Calculated properties

| compound | space group | system | experiment | functional | remark | result |
|---|---|---|---|---|---|---|
| orthorhombic Nb2TaZrHfN5 | Imm2 | - | - | PW91 | doubtful: it includes the strain energy of another functional's geometry | formation energy -1.32 eV/atom |
| LiH | Fm-3m | - | highest zone-centre phonon = 592 cm⁻¹ (zone-centre TO phonon) | GGA-PBE | without LO-TO splitting | highest zone-center phonon frequency 592 cm-1 |
| orthorhombic Sc4O4TeSe | Cmmm | - | - | GGA-PBEsol | doubtful | hole mass (harmonic mean over directions) 0.453 m_e |
| orthorhombic RhSr2O2S2 | Imm2 | -0.75% uniaxial deformation along [001] | - | GGA-PBE | - | lattice constant a 4.028 Å; lattice constant b 4.553 Å; lattice constant c 14.21 Å; density 4.768 g/cm³; mean distance to the nearest neighbour 2.284 Å; shortest distance from S to its first shell of neighbours 2.353 Å |
| trigonal Ni5Fe | P-3m1 | - | - | PET-OMat-S (machine-learned potential) | - | volume 10.9 Å³/atom |
| trigonal Cu2Co3 | P-3m1 | +3.6% uniaxial deformation along [0001] | - | GGA-PBEsol | - | density of states within about 0.2 eV of the Fermi level 0.715 states/eV per atom; spin polarisation near the Fermi level -52.64 %; largest spin moment on one atom 1.572 μB; uniaxial stress, positive in tension 10.24 GPa |
| monoclinic Au8HfBaSb4 | C2/m | - | - | PET-OMAD-S (machine-learned potential) | - | formation energy -0.16 eV/atom |
| hexagonal NbVSe4 | P-6m2 | biaxial ε∥ = -0.8%, (0001) plane | - | PBE+D3(BJ) | - | lattice constant a 3.337 Å; lattice constant c 12.42 Å; density 6.375 g/cm³; mean distance to the nearest neighbour 2.534 Å; shortest distance from Nb to its first shell of neighbours 2.576 Å; longest distance from Nb to its first shell of neighbours 2.576 Å |
| 1T-NiTe2 | P-3m1 | -3% uniaxial strain along [0001] | unstrained NiTe2 (P-3m1): volume = 22.94 Å³/atom (diffraction) | r2SCAN+rVV10 | - | volume 22.2 Å³/atom |
| orthorhombic SiWO4 | Cmmm | - | - | GGA-PBEsol | - | lowest optical phonon at the zone centre (negative if imaginary) 111.7 cm⁻¹ |
| tetragonal SnCd7 | P4/mmm | - | - | LDA | - | density of states within about 0.2 eV of the Fermi level 0.334 states/eV per atom |
| monoclinic Zr2CoCu2F14 | C2/m | - | - | PBE+U | - | largest spin moment on one atom 2.810 μB |